Calculated properties

## CoAg [P63/mmc, no. 194], (10-10) surface, film 6.9 angstroms in thickness
PBEsol results
workfunction: 4.8 eV

## Sc3CuS3Se2 [P-62m, no. 189]
PBE results
hole conductivity effective mass (directional harmonic mean): 1.439 m₀
isotropic shear modulus μ (Hill approximation): 3.55 GPa
Hill Young's modulus EH: 10.37 GPa
second-order elastic constant C11: 67.64 GPa
second-order elastic constant C12: 57.21 GPa
second-order elastic constant C13: 28.41 GPa

## ordered InP0.75As0.25 [R3m, no. 160], aluminum atom occupying an indium lattice site (Al_{In}) (site 4 of 4), 1 out of 16
PET-OMAD-S (machine-learned potential) results
energy of substitution: -0.6 eV

## Ta2Si [I4/mcm, no. 140], (101) surface, film 9.7 angstroms in thickness
r2SCAN results
remark: doubtful: it includes the strain energy of another functional's geometry
γ_surf: 2.7 J/m²

## TiSeTe [P-3m1, no. 164], neutral selenium on the tellurium site (Se_{Te}), +1% biaxial epitaxial strain on (0001) (ordered-phase indexing), 24-atom simulation cell, elemental phases as reference
PBE+D3(BJ) results
defect formation energy: -0.5 eV

## ordered In0.5Ga0.5Se [P63mc, no. 186], two-dimensional (2D) nanosheet, layer count 1
LDA results
formation enthalpy: -0.5 eV/atom

## Ga6N5P [Cm, no. 8]
r2SCAN results
cell parameter a: 17.17 Å
lattice parameter b: 3.287 Å
c lattice constant: 5.374 Å
lattice angle β of the conventional cell: 90.29 °

## ordered MoS0.75Se1.25 [P3m1, no. 156], scandium atom occupying a molybdenum lattice site (Sc_{Mo}) (site 2 of 4), 1 out of 12
r2SCAN+D3(BJ) results
calculated energy gap between occupied and unoccupied states: 0.000 eV

## Nb2GaC [P63/mmc, no. 194], (10-10) surface, film 5.4 angstroms in thickness
LDA results
γ_surf: 2.9 J/m²

## BaSi [Cmcm, no. 63], (100) surface, film 9.9 angstroms in thickness
PET-OMat-S (machine-learned potential) results
γ_surf: 0.6 J/m²

## wurtzite ZnSe
Stillinger-Weber (force field) results
atomic volume: 23 Å^3/atom
measured: volume 22.39 Å³/atom (diffraction)

## α-Sn [Fd-3m], (110) surface, 11.5 Å film, hydrogen-capped
LDA results
electron affinity χ: 3.9 eV

## Be5Zr [P6/mmm, no. 191]
PBE results
cell parameter a: 4.563 Å
c lattice constant: 3.456 Å
volumetric mass density: 3.632 g/cm3
mean nearest-neighbour (NN) spacing: 2.250 Å
average distance from Zr to its 18 nearest neighbors: 2.786 Å
measured: a = 4.564, c = 3.485 Å (CaCu5 type), density 3.598 g/cm³ (X-ray density)

## ScGeSbTe4 [R3m, no. 160], tin atom occupying an antimony lattice site (Sn_{Sb}), 1 out of 4
r2SCAN results
density of states within about 0.4 eV of the Fermi energy: 0.113 states/eV per atom

## NaTiNBr [R3m, no. 160]
PBE results
density of states within about 0.4 eV of the Fermi energy: 0.434 states/eV per atom
electron spin polarization in an energy window around EF: 41.51 %
maximum local spin moment: 0.644 μB

## 2H-SiC [P63mc, no. 186]
HSE06 results
calculated largest energy gap near the Fermi level: 3.210 eV
calculated energy gap between occupied and unoccupied states: 3.210 eV
measured: band gap 3.2 eV (2H)

## wurtzite InAs, neutral arsenic on the indium site (As_{In}), -3% biaxial (0001) strain, 36-atom supercell, In-rich conditions
PBE results
remark: doubtful
defect formation energy: 1.8 eV

## alpha-cristobalite GeO2 [P41212], (001) surface, 7.2 Å film
PBE results
electron affinity χ: 5.8 eV

## zinc-blende BP [F-43m], Si substituting for P, 1 in 27
PBEsol results
remark: doubtful
total spin magnetic moment of the cell: 0.000 μB
maximum local spin moment: 0.000 μB

## Nb3W2Mo [P3m1, no. 156]
MACE-MPA-0 (machine-learned potential) results
compression modulus: 270 GPa

## ordered Hf0.25Ti0.75O2 [Immm, no. 71]
PBE results
atomic volume: 11 Å^3/atom

## Hf2GaSb3 [P-4m2], Hg substituting for Ga, 1 in 4
PET-MAD-S 1.6 (machine-learned potential) results
energy of substitution: 0.8 eV

## Ba2SrTi3O9 [Pm, no. 6], scandium atom occupying a titanium lattice site (Sc_{Ti}) (site 1 of 2), 1 out of 6
PBE results
energy of substitution: 1.3 eV

## Ni2AuIn2 [P3m1, no. 156]
PBE results
density of states within about 0.2 eV of the Fermi energy: 0.526 states/eV per atom